Ag2ZnSiSe4 in I-4 was studied in the study of doping limits (r2SCAN, against HSE06's band edges), where its n-type Fermi-level limit below E_C equals 0.73 eV and its p-type pinning level E_pin − E_VBM equals 0.25 eV.

Pu2O2Te in I4/mmm was studied in DFT-r2SCAN, where its volume per atom equals 20 A^3/atom.

A V_{Cd}⁰ center in CuCd2GaTe4 in I-4 was studied in r2SCAN+rVV10, where its M_tot(with vacancy) − M_tot(pristine) equals 0.00 Bohr magnetons.

wolframite-type MnMoO4 in P2/c was studied in r2SCAN+U, where its volume per atom equals 11 A^3/atom. Measurements on MnMoO4 (C2/m) find a volume of 14.23 Å³/atom (diffraction).

Within r2SCAN+rVV10, lithium indium diselenide in Pna2_1 is found to have a volume per atom of 26 A^3/atom.

Within DFT-r2SCAN, AgSbTeO6 in Imma is found to have a volume per atom of 15 A^3/atom.

Within r2SCAN+rVV10, K2AuAsS4 in P2_1/m is found to have a G of 10 GPa and an elastic modulus of 25 GPa.

Within r2SCAN+rVV10, half-Heusler FeTiTe (remark: no self-trapped carrier was found) is found to have an energy gain upon hole self-trapping of 0.00 eV.

Sr3SiO5 in P4/ncc was studied in DFT-r2SCAN, where its formation enthalpy equals -3.2 eV/atom.

CuAlTeS (010) in Cc was studied in r2SCAN+rVV10, where its electron affinity (semilocal DFT) equals 3.57 eV and its semilocal IP equals 5.36 eV.

Within DFT-r2SCAN, Zr6PtSb2 in P-62m is found to have a magnetic moment per atom of 0.0 μ_B/atom.

Within DFT-r2SCAN, LiIrGa2 in Fm-3m is found to have a formation enthalpy of -0.5 eV/atom.